Calculated properties

alpha-Ga2O3 [R-3c] by DFT-r2SCAN → field gradient Vzz (Ga) 2.62 ×10²¹ V/m², field gradient's asymmetry (Ga) 0.00, quadrupole coupling size (Ga) 10.8 MHz, highest NQR line (Ga) 5.41 MHz, field gradient Vzz (O) -5.18 ×10²¹ V/m², field gradient's asymmetry (O) 0.61; vs expt.: Ga2O3 (C2/m): quadrupole coupling 17.4 MHz (for Ga, for ⁶⁹Ga at the four-coordinate site, the larger coupling, by solid-state NMR, on a powder)
AgZnPS4 [I-4] by DFT-r2SCAN → calculated least direct gap slope with log volume 1.33 eV, hydrostatic bulk modulus 40.3 GPa
C12H11CdCl2N5O3 [P-1] by r²SCAN+rVV10 → hole mass (at 30° from [11−1]) 1.0 m_e, hole mass (at 4° from [1−11]) 4.3 m_e
AuEu3 [Pnma, orthorhombic] by DFT-r2SCAN → electrons per atom (filled shells, Eu 5d) 1.5, band centre from the Fermi level (filled shells, Eu 5d) -1.54 eV, electrons per atom (filled shells, Eu 4f) 6.9, band centre from the Fermi level (filled shells, Eu 4f) -0.53 eV, electrons per atom (filled shells, Au 5d) 9.6, band centre from the Fermi level (filled shells, Au 5d) -4.93 eV
MgScY [I4mm, tetragonal] by DFT-r2SCAN (remark: metallic, and in good metals electrons carry most of the heat) → bulk over shear modulus 1.89, longitudinal sound speed 4.94 km/s, transverse sound speed 2.75 km/s, mean sound speed 3.06 km/s, Debye temperature 304 K, minimum lattice thermal conductivity 0.65 W/(m K)
NaH6TeO6F [R3] by r²SCAN+rVV10 → elastic constant (C11) 62.2 GPa, elastic constant (C12) 21.0 GPa, elastic constant (C13) 33.4 GPa, elastic constant (C33) 92.1 GPa, elastic constant (C44) 25.5 GPa, elastic constant (C14) -6.7 GPa
Sr2AlTaO6 (strontium aluminum tantalate) [P4/mmm, tetragonal] by DFT-r2SCAN → mean Bader basin volume (Sr) 15.5 Å³, mean Bader basin volume (Al) 3.3 Å³, mean Bader basin volume (Ta) 8.6 Å³, mean Bader basin volume (O) 12.9 Å³
AgAuCl6K2 [C2/m, monoclinic] by r²SCAN with spin–orbit coupling → valence spin splitting 0.00 meV, valence spin splitting coefficient α 0.00 eV Å, conduction spin splitting 0.00 meV, conduction spin splitting coefficient α 0.00 eV Å